DFT results

compound  space group  case  method  remark  result  experiment
gaseous VH2  -  name: vanadium dihydride  B2GP-PLYP-D3(BJ)//ωB97X-D3(BJ)  not checked against measurements; an electronic state is unsure  IP_ad (cation rearranges during geometry optimization) 6.62 eV  -
isolated neutral Mg–As atom pair  -  lowest-energy electronic solution found, vs. two non-interacting atoms  scalar-relativistic MP2  not checked against measurements  interatomic potential at 0.25 Å 4784.6 eV; interatomic potential at 0.3 Å 3133.0 eV; interatomic potential at 0.35 Å 2123.6 eV; interatomic potential at 0.4 Å 1485.6 eV; interatomic potential at 0.45 Å 1073.6 eV; interatomic potential at 0.5 Å 800.2 eV  -
gas-phase dissociative ionization e⁻ + Hmmp → CH3OCH2C(CH3)OH + CH3⁺ + 2 e⁻  -  parent molecule: 1-methoxy-2-methyl-2-propanol  ωB97M-V//ωB97X-D3(BJ)  -  thermochemical onset at 0 K 13.36 eV  -
isolated neutral Cr–Au atom pair  -  energies in the center-of-mass system, collision at zero impact parameter, lowest state found  scalar-relativistic r2SCAN  not checked against measurements  distance of closest approach at 1 eV 1.870 Å; distance of closest approach at 3 eV 1.775 Å; distance of closest approach at 10 eV 1.592 Å; distance of closest approach at 30 eV 1.370 Å; distance of closest approach at 100 eV 1.097 Å; distance of closest approach at 300 eV 0.867 Å  -
HCHO on clean Mo(110)  -  adsorbed without dissociation, 0.89/nm²  RPBE  -  d_min(O_ads-Mo_surf) 2.10 Å  -
bare Cu(111) versus amorphous SiO2 with 4.1 OH per nm²  -  initial uptake of HfCl4 after the inhibitor hexafluoroacetylacetone (enol) (100 Pa; a layer with a one-molecule gap in each cell wherever it stays), precursor at 10 Pa  transition-state theory on optB88-vdW//r2SCAN+rVV10 (no better than guessing on published processes)  r2SCAN+rVV10 missed its lab check on sticking probabilities; first steps on ideal surfaces, not a film's selectivity; one patch of a glass that a learned potential made; the limits are for a further step that takes 1 s or no time; the slab has a lower form; this approach missed its lab check on selectivity; uptake on Cu(111) is rough  lower bound on the base-10 logarithm of the uptake rate on Cu(111) relative to SiO2 at 150 °C -8.9; lower bound on the base-10 logarithm of the uptake rate on Cu(111) relative to SiO2 at 250 °C -9.6; lower bound on the base-10 logarithm of the uptake rate on Cu(111) relative to SiO2 at 350 °C -10.5; upper limit of log10(R_Cu(111)/R_SiO2) for uptake at 150 °C 0.0; upper limit of log10(R_Cu(111)/R_SiO2) for uptake at 250 °C 0.0; upper limit of log10(R_Cu(111)/R_SiO2) for uptake at 350 °C 0.0  -
stack of SiO2 on GaN(1-100)  -  interface (1)  TASK  one small model of the interface; the same calculation in HSE06 missed its lab check  valence-band offset between GaN and amorphous SiO2, positive when the GaN VBM is higher 0.74 eV; E_CBM(a-SiO2) − E_CBM(GaN) 4.64 eV  -
clean W(110) single-crystal surface  -  ordered monolayer of the carboxylic acid C7H6O2 (R-COOH → RCOO* + ½ H2, R = phenyl), packing density 4.72 molecules/nm², 2 per supercell  rev-vdW-DF2  this kind of calculation missed its lab check; such tilts were far too large  average cant angle of the tails, measured from the surface normal 12 °  -
a-InGaZnO4 model prepared by cooling at 270 K/ps  -  O atom (of those within 4 Å) whose 1s level changes most at an O vacancy (charge +2)  r2SCAN ΔSCF  not checked against measurements; a learned potential made the glass; without the cell's charged background, about 0.2 eV higher per unit of positive charge; some sites aren't minima in HSE06; some sites include a lasting rearrangement of the glass  average O 1s chemical shift from the mean oxygen binding energy in the defect-free film (32 sites) 0.59 eV; O 1s chemical shift with respect to the average O 1s binding energy in the defect-free film, lowest of 32 sites -0.94 eV; O 1s chemical shift with respect to the average O 1s binding energy in the defect-free film, highest of 32 sites 1.40 eV; O 1s XPS binding energy shift from the oxygen average of the defect-free film, mean of the 4 sites coordinated to 2 In and 1 Ga -0.02 eV; O 1s XPS binding energy shift from the oxygen average of the defect-free film, mean of the 3 sites coordinated to 2 In and 2 Zn 0.30 eV; O 1s XPS binding energy shift from the oxygen average of the defect-free film, mean of the 6 sites coordinated to 1 In and 2 Ga 1.15 eV  -
RhCl(CO)2(a) → RhCl(CO)(a) + CO(a), RhAl(110), Al/Rh termination  -  -  rev-vdW-DF2  this method puts whole depositions too far uphill  ΔE_rxn (species adsorbed separately) -0.68 eV  -
gas-phase reaction [Sc(NCO)3]2 → 2 Sc(NCO)3  -  -  a collision-limit estimate on CCSD(T)//PBE0-D3(BJ)  not checked against measurements  log10(k∞,max/s⁻¹) at 200 °C -7.4; log10(k∞,max/s⁻¹) at 300 °C -2.7; log10(k∞,max/s⁻¹) at 400 °C 0.6  -
cubic CaPtSi  P213, #198  -  r2SCAN  -  lattice constant a 6.344 Å  a = 6.32 Å
Al(C7H13N)Cl2H(s) (C7H13N = C1CN2CCC1CC2 in SMILES notation)  -  molecular crystal, space group P21/c, hypothetical packing copied from the Ga analogue  rev-vdW-DF2  this method missed its lab check on differences between like compounds; this functional's sublimation energies depend on the pseudopotentials  electronic energy change on sublimation (no vibrational terms) 111.2 kJ mol⁻¹; enthalpy of sublimation at 298 K 106.7 kJ mol⁻¹; cohesive energy of the crystal relative to unrelaxed molecules 114.7 kJ mol⁻¹; energy of the gas-phase optimised molecule relative to the isolated molecule in its crystal conformation -3.5 kJ mol⁻¹  -
P21/c Hf0.5Zr0.5O2 with 3.12% of the cations replaced by Be, charge-balanced by O vacancies at 1.56% site concentration  -  Zr16Hf15BeO63 SQS supercell, one configuration, matched to the polar phase's (111) plane at +2% biaxial strain, own lowest-energy orientation  r2SCAN+rVV10  -  theoretical density 7.970 g/cm³; effective polar phonon frequency 338 cm^-1  -
tetragonal N3Nb4  I4/mmm, #139  W dissolved, chemical-potential range limited by precipitation of the pure elements or by vacancies forming spontaneously, without other compounds as competing phases  RPBE on r2SCAN geometries  not checked against measurements; this route is in doubt  activation energy for interstitial diffusion at equilibrium under Nb-rich conditions, referenced to the most stable site 8.84 eV; activation energy for interstitial diffusion at equilibrium under N-rich conditions, referenced to the most stable site 10.21 eV  -
N on O's site in a stack of monoclinic HfO2(010) between Mo(110) electrodes  -  1.4 Å from the electrode's outer plane at interface 1, at a site bonded to 2 Hf + 2 Mo, 9.4×10¹³ per cm²  PBEsol  one site in one model; only its sign was checked against measurements  ΔSBH for electrons (positive = increase in effective work function) 0.07 eV  -
c-silicon  -  Zn–vacancy complex (Zn_Si–Vac_Si), M_tot = 1 μ_B at q = -1, M_tot = 2 μ_B at q = -2, metastable state at q = -2  DD-r2SCAN  it has rearranged away from the named sites; the spin is unsure; one vibration describes it poorly; such values missed their lab check  Huang-Rhys parameter for charge state -1, from the relaxed geometry of charge state -2 6.3; effective vibrational energy ħΩ of the charge -1 state along the -1/-2 configuration coordinate 7 meV; Huang-Rhys parameter for charge state -2, from the relaxed geometry of charge state -1 19; effective vibrational energy ħΩ of the charge -2 state along the -1/-2 configuration coordinate 8 meV; full width at half maximum of the emission band at 0 K for hole capture at charge -2 0.01 eV  -
P42/mnm SnO2 containing 8.6×10²⁰ Nb atoms/cm³ in place of 3.12% of the Sn atoms  -  periodic charge-neutral doping, pristine r2SCAN lattice constants, SOC not included  TASK on r2SCAN geometries  not checked against measurements; dopant states pin the Fermi level, so the carrier count is an estimate  εF − εc for rigid undoped-host bands at matched electron concentration 0.488 eV; D(EF) for rigid bands of the pure host at matched electron density 7.9e+20 per eV per cm³  -
the reaction HCOOH* → HCO* + OH* on Rh(211)  -  -  rev-vdW-DF2  not checked against measurements  ΔE_rxn (species adsorbed separately) -0.54 eV  -
coherently strained Ti film on clean W-terminated WC(0001)  -  -  r2SCAN+rVV10  -  ε = (a∥ − a0)/a0, with a0 from the film's own hcp (0001) -0.7 %  -
pristine W(110) compared with an amorphous Si3N4 surface carrying 4.3 NH2 and 4.3 NH groups per nm²  -  initial uptake of triethylaluminium with no inhibitor, precursor partial pressure 10 Pa  transition-state theory on r2SCAN+rVV10 (no better than guessing on published processes)  this method missed its lab check on sticking probabilities; first steps on ideal surfaces, not a film's selectivity; one patch of a glass that a learned potential made; the slab has a lower form; this approach missed its lab check on selectivity; uptake on W(110) may be too high  lg of the substrate-to-substrate uptake rate ratio, W(110) divided by Si3N4, T = 150 °C 0.0; lg of the substrate-to-substrate uptake rate ratio, W(110) divided by Si3N4, T = 250 °C 0.1; lg of the substrate-to-substrate uptake rate ratio, W(110) divided by Si3N4, T = 350 °C 0.6  -
In-for-Sn substitution in a freestanding 1T-phase SnSe2 monolayer  -  -  HSE06  such sites, shapes and spins missed their lab check  total spin magnetization for charge state 0 1 μ_B; nearest-neighbour In–Se distance in charge state 0 2.76 Å; Bader net charge on indium in charge state 0 1.22 e; total spin magnetization for charge state -1 0.0 μ_B; nearest-neighbour In–Se distance in charge state -1 2.76 Å; Bader net charge on indium in charge state -1 1.26 e  -
free-standing HfO2 slab (parent phase: non-polar orthorhombic Pbcn, orientation: (100), cation layers: 6)  -  Miller indices referred to a 4.9 × 5.7 × 5.2 Å cell, clean surface  one-shot HSE06 on r2SCAN+rVV10 orbitals and geometries  not checked against measurements; the k-mesh can miss a band edge  ionisation energy I (mean of top and bottom faces) 8.46 eV; electron affinity averaged over both surfaces 2.84 eV; theoretical band-gap energy (counting any surface states) 5.62 eV  -
AlCl2* → AlCl* + Cl* on the Al-terminated Al3Ta(110) surface  -  -  RPBE//rev-vdW-DF2  -  activation energy (Ea) relative to the adsorbed reactant state 0.48 eV  -
surface reaction Co(CH2CHCH2)(CO)3(ads) + H(ads) → Co(CO)3(ads) + CH3CHCH2(ads) on Co/Si-terminated CoSi(100)  -  -  harmonic transition-state theory on optB88-vdW//rev-vdW-DF2  the same calculation in rev-vdW-DF2 missed its lab check on barriers; the saddle is only one stage's, and another may be higher; DFT didn't follow the whole path  200 °C forward rate constant per site at unit coverages, log10(k/s⁻¹) 5.7; 300 °C forward rate constant per site at unit coverages, log10(k/s⁻¹) 7.2; 400 °C forward rate constant per site at unit coverages, log10(k/s⁻¹) 8.2; base-10 logarithm of the per-site reverse rate constant in s⁻¹ at 300 °C and unit coverages -9.3  -
α-cristobalite SiO2(101) surface with 4.9 single silanol groups/nm²  -  reaction O-H* + SiMeCl3 → O-SiMeCl2* + HCl (first ligand exchange), 1.63 nm² supercell  RPBE//r2SCAN+rVV10  not checked against measurements  adsorption energy prior to reaction (negative values indicate binding) 0.15 eV; energy of reaction ΔEr (reactants and products both separated) -0.07 eV; net energy change from isolated reactants to isolated products at the most favorable site examined -0.07 eV; pre-desorption reaction energy E_rxn (vs. separated reactants) -0.15 eV; desorption energy of the gas-phase product 0.08 eV  -
gas-phase reaction Ga(NEtMe)3 + HF → GaF(NEtMe)2 + HNEtMe  -  -  transition-state theory on r2SCAN-D4//PBE0-D3(BJ)  not checked against measurements; the reactants first form a complex; the barrier from the reactants' complex may be much higher; at the collision or kT/h limit  common logarithm of the pseudo-unimolecular rate constant in s⁻¹ at 200 °C with the co-reactant at 100 Pa 6.9; common logarithm of the pseudo-unimolecular rate constant in s⁻¹ at 300 °C with the co-reactant at 100 Pa 6.9  -
wurtzite GaN  P63mc  Na on Ga's site, charge 0, spin 1, about Cs symmetry, nucleus: N with 3 Ga at 1.94 to 1.96 Å and 1 Na at 2.25 Å, with the most spin, mean of 2 alike  HSE06  -  spin-up minus spin-down p occupation in the atom's PAW sphere 0.511 electrons  -
Ge(GeH3)2(OH)-SiH3 + H2O2 reaction in water (Ge–Si bond oxidation, cluster model of SiGe)  -  stepwise oxidation mechanism, 3 additional explicit waters, etchant concentration 1 mol/L  ωB97M-V/SMD//B3LYP-D4  this method missed its lab check; the change with temperature is unreliable; ωB97M-V's barriers for Ge and SiGe are far above those from measured etch rates  activation free energy at 80 °C (largest rise from the reactants or any earlier minimum) 106.3 kJ mol⁻¹; lg(k/s⁻¹) per bond from Eyring theory at 80 °C and c(etchant) = 1 mol/L -2.9  -
tetragonal PbTiO3:Al (Al_Ti at a head-to-tail 90° DW, wall plane (101))  -  q = -1, defect at (x, y, z) = (0.5, 0.5, 0.5) in the nonpolar parent cell, 1 defect/89 Å² of DW  r2SCAN+rVV10  not checked against measurements; the periodic cell distorts the wall's potential step; uncorrected for its images' field, which can attract the wall  domain-wall binding energy of the defect (positive = bound) 0.102 eV; magnitude of ΔE between the domains on either side of the wall 0.000 eV  -
removal of one bromine atom from an isolated SiHClBr molecule to leave SiHCl  -  -  ωB97M-V//ωB97X-D3(BJ)  not checked against measurements  bond dissociation energy D_0 2.47 eV  -
Ir(EtCp)(chd) adsorbed on Ir(111) precovered with 5.6 NH per nm²  -  1.61 nm² cell, chd: 1,3-cyclohexadiene  RPBE//rev-vdW-DF2  the same calculation in rev-vdW-DF2 missed its lab check on clean surfaces; the layer has a lower arrangement that the search missed; the search may have missed a lower arrangement of the layer; it binds differently on the clean surface  ΔE_ads relative to the clean surface (positive = weaker adsorption) -0.24 eV  -